DFT results

compound & space group & system & method & electron affinity [eV] & expt. \\
\hline
TiBi$_{2}$O$_{5}$ & Cmc2$_{1}$ & (1 1 0) face, outermost layer Bi, subsurface O, from the bulk band edges & DFT-HSE06 & 2.4 & - \\
calcium ferrite-type Sc$_{2}$SrO$_{4}$ & - & (0 0 1) face, outermost layer O, subsurface SrO, from the bulk band edges & DFT-r2SCAN & 1.6 & - \\
SnCdSbP & Cc & (1 1 0) face, outermost layer half a layer of Sb, subsurface Cd, from the bulk band edges & r²SCAN+rVV10 & 4.4 & - \\
MoSr$_{4}$O$_{6}$ & C2/c & (1 1 $\bar{1}$) face, outermost layer Sr$_{2}$O$_{2}$, subsurface Sr, from the bulk band edges & DFT-HSE06 & 0.6 & - \\
Cu2ZnSiSeS3 & Cm & (110) surface, ending in half a plane of Zn over S, from the bulk band edges & DFT-r2SCAN & 3.8 & - \\
VMgCuO$_{4}$ & Cmcm & (1 1 2) face, outermost layer 2 O, subsurface O, from the bulk band edges & DFT-HSE06 & 3.2 & - \\
orthorhombic GeS$_{2}$ & - & (1 1 1) face, outermost layer S, subsurface Ge and S, from the bulk band edges & DFT-HSE06 & 3.7 & - \\
ScYN$_{2}$ & P4/mmm & (1 0 0) face, outermost layer half a layer of YN, subsurface ScN, from the bulk band edges & DFT-r2SCAN & 2.4 & - \\
Fe$_{2}$Sr$_{2}$OSe$_{2}$F$_{2}$ & I4/mmm & (1 0 1) face, outermost layer Sr, subsurface F, from the bulk band edges & DFT-HSE06 & 0.9 & - \\
KNH$_{2}$SO$_{3}$ & Pbcm & (0 1 0) face, outermost layer 2 O, subsurface 2 H, from the bulk band edges & DFT-r2SCAN & 1.4 & - \\
Sc$_{4}$BaSi$_{5}$O$_{17}$ & P2$_{1}$/m & (0 1 0) face, outermost layer half a layer of O, subsurface ScO, from the bulk band edges & DFT-r2SCAN & 2.9 & - \\
Au$_{2}$SrP$_{4}$ & Fddd & (0 1 3) face, outermost layer half a layer of SrAu$_{2}$, subsurface P, from the bulk band edges & DFT-HSE06 & 3.8 & - \\
rock-salt PbTe & Fm$\bar{3}$m & (1 1 1) face, outermost layer half a layer of Te, subsurface Pb, from the bulk band edges & DFT-HSE06 & 4.2 & PbTe (Fm-3m): electron affinity 4.6 eV \\
monoclinic SnCsCl$_{3}$ & P2$_{1}$/c & (0 1 0) face, outermost layer half a layer of Cs, subsurface SnCl, from the bulk band edges & r²SCAN+rVV10 & 2.1 & SnCsCl3 (Pm-3m): electron affinity 3.47 eV (film, IPES aligned with DFT DOS) \\
MgZn2BeO4 & I-42m & (110) surface, ending in O over 2 Zn, from the bulk band edges & DFT-r2SCAN & 3.6 & - \\
CrAlLa$_{3}$S$_{7}$ & P2$_{1}$ & (1 0 $\bar{1}$) face, outermost layer 0.5 S (out of LaS), subsurface half a layer of Cr, S, S, LaS$_{0.5}$ (out of LaS) and LaS, from the bulk band edges & DFT-r2SCAN & 3.8 & - \\
Zn$_{8}$TeSe$_{7}$ & F$\bar{4}$3m & (1 1 0) face, outermost layer Zn$_{4}$TeSe$_{3}$, subsurface Zn$_{4}$Se$_{4}$, from the bulk band edges & DFT-HSE06 & 4.0 & - \\
BeHg$_{2}$Te$_{3}$ & Cmc2$_{1}$ & (1 1 0) face, outermost layer HgBeTe, subsurface Te, from the bulk band edges & DFT-HSE06 & 4.1 & - \\
Ga$_{4}$BaO$_{7}$ & P6$_{3}$/m & (0001) face, outermost layer Ga, subsurface 3 O, from the bulk band edges & DFT-HSE06 & 2.9 & - \\
MgCN2 & R-3m & (11-20) surface, ending in MgCN2 over MgCN2, from the bulk band edges & DFT-HSE06 & 1.0 & - \\
AuPdAgF$_{6}$ & P4$_{2}$nm & (1 0 1) face, outermost layer AgF, subsurface F, from the bulk band edges & DFT-r2SCAN & 7.0 & - \\
TaGaO$_{4}$ & C2/m & (0 0 1) face, outermost layer O, subsurface O and GaO, from the bulk band edges & DFT-HSE06 & 2.6 & - \\
CuGd$_{2}$RbSe$_{4}$ & Cmcm & (0 0 1) face, outermost layer RbCuSe, subsurface Se, from the bulk band edges & DFT-HSE06 & 2.9 & - \\
Sr2ZnAsP & Cmc21 & (130) surface, ending in Sr over Zn, from the bulk band edges & r²SCAN+rVV10 & 2.0 & - \\
Ag$_{2}$VO$_{6}$P & C2/m & (1 0 0) face, outermost layer O, subsurface O, from the bulk band edges & DFT-r2SCAN & 5.4 & - \\
CuInTeS & I212121 & (101) surface, ending in Cu over Te, from the bulk band edges & r²SCAN+rVV10 & 4.7 & - \\
RuSr$_{3}$LiO$_{6}$ & R$\bar{3}$c & (10$\bar{1}$1) face, outermost layer half a layer of LiSr, subsurface O, from the bulk band edges & DFT-r2SCAN & 2.7 & - \\
Cr$_{2}$CuO$_{4}$ & I4$_{1}$/amd & (0 0 1) face, outermost layer half a layer of Cu, subsurface Cr$_{2}$O$_{4}$, from the bulk band edges & DFT-r2SCAN & 4.6 & - \\
BeZn$_{4}$S$_{5}$ & I$\bar{4}$m2 & (0 0 1) face, outermost layer half a layer of Be, subsurface S, from the bulk band edges & DFT-r2SCAN & 3.0 & - \\
BiSbTe$_{3}$ & P2$_{1}$/m & (1 0 $\bar{1}$) face, outermost layer Te, subsurface Te and Sb, from the bulk band edges & r²SCAN+rVV10 & 4.4 & - \\
Ba2Ag2NiO2Se2 & I4/mmm & (001) surface, ending in half a plane of Ag over Se, from the bulk band edges & DFT-HSE06 & 4.1 & - \\
Nb$_{2}$Mg$_{2}$O$_{7}$ & C2/m & (0 2 1) face, outermost layer O, subsurface O, from the bulk band edges & DFT-HSE06 & 4.5 & - \\